First-principles data

When Nb₂WMoSe₈ [Imm2] (biaxial ε∥ = -4.5%, (010) plane) is calculated with GFN1-xTB (tight binding), the density of states N(E) averaged over approximately EF ± 0.4 eV is 0.622 states/eV per atom.

We ran PBE on WMo [Cmmm] (biaxial ε∥ = +0.75%, (010) plane) and found that its distance from W to its farthest first-shell neighbor is 2.766 Å and its strain component in the direction normal to (010) is -0.670 %.

When Ga₅BN₄Sb₂ [P3m1] is calculated with PET-OMAD-S (machine-learned potential), the atomic volume is 14.9 Å^3/atom.

We ran PBE on Ba₇V₂Al₁₁ [P3̄m1] and found that its maximum site-projected spin moment is 2.500 μB.

We ran PBEsol on AlInN₂ [R3̄m] and found that its Voigt–Reuss–Hill shear modulus is 134.8 GPa, its isotropic Young's modulus in the Voigt–Reuss–Hill (VRH) scheme is 334.5 GPa, its elastic stiffness constant C11 is 410.9 GPa, its elastic stiffness constant C12 is 133.4 GPa and its elastic stiffness constant C13 is 93.67 GPa.

When HfZr₂VN₂ [Amm2] is calculated with SevenNet-l3i5 (machine-learned potential), the heat of formation is -1.09 eV per atom.

When In₂AsSb [P4̄m2] is calculated with TPSS, the atomic volume is 32.5 Å^3/atom.

When Mo2Se3Te [P-3m1] (P-3m1 order with 6% unlike pairs) is calculated with PBE+D3(BJ), the atomic volume is 20.7 Å^3/atom.

When rutile SnO2 [P42/mnm] (at 8 GPa) is calculated with LDA, the me* is 0.22 mₑ. As measured, SnO2 (P42/mnm) at ambient pressure has an electron mass of 0.3 m_e (density-of-states).

We ran PBEsol on Pt₅Pd₃Si₈ [Pm] ([001] axis strained uniaxially by -1%) and found that its a is 5.572 Å, its lattice parameter b is 3.580 Å, its cell parameter along the c axis is 11.81 Å, its mass density is 10.71 g/cm3, its ⟨dNN⟩ is 2.424 Å and its shortest bond length from Pt to its first coordination sphere is 2.417 Å.

We ran LDA on Fe3Co4Ni2Si3 [P-3m1] (remark: doubtful: the average over energy may be far from the value at the Fermi level itself, and can even change the other way) and found that its density of states N(E) averaged over approximately EF ± 0.4 eV is 1.014 states/eV per atom.

We ran rev-vdW-DF2 on MoWS₄ [P6̄m2] (under biaxial strain of +1.6% in the (0001) plane, other dimensions fixed) and found that its hole conductivity effective mass (directional harmonic mean) is 0.689 mₑ, its strain energy is 7.589 meV/atom and its average in-plane stress (σxx + σyy)/2 (tensile > 0) is 4.327 GPa.

We ran HSE06@PBE on CaC₂-III [C2/m] and found that its computed minimum direct energy gap is 4.160 eV.

When LaYAl₂S₆ [R32] is calculated with vdW-DF-cx, the atomic volume is 19.9 Å^3/atom.

We ran PBEsol on FeGe₂ [Fmmm] (shear strain of +4.5% between the [100] and [001] directions) and found that its ⟨dNN⟩ is 2.472 Å, its shortest bond length from Ge to its first coordination sphere is 2.472 Å and its distance from Ge to its farthest first-shell neighbor is 3.118 Å.

When AuCu3-type ScIn3 [Pm-3m] is calculated with PBE, the atomic volume is 23.1 Å^3/atom. In experiments on it, the volume is 22.18 Å³/atom (diffraction).